According to LDA, LiOH (P4/nmm) has a volume of 7.9 Å³ per atom. In experiments on LiOH (P4/nmm), the volume is 9.08 Å³/atom (diffraction).

At the r2SCAN level, orthorhombic Sb₂Se₃ shows a lattice constant a of 12.448 Å, a lattice constant b of 4.001 Å and a lattice constant c of 11.766 Å. Measurements on it find a = 11.788, b = 3.979, c = 11.635 Å (300 K, powder XRD, on the paper's own axes).

At the PBEsol level, Au₂V (Cmcm) shows a spin moment of V of 1.68 μB.

At the LAK level, Cs₂CuNbSe₄ (Fddd) (after r2SCAN+rVV10 structural relaxation) shows a calculated band gap of 1.94 eV.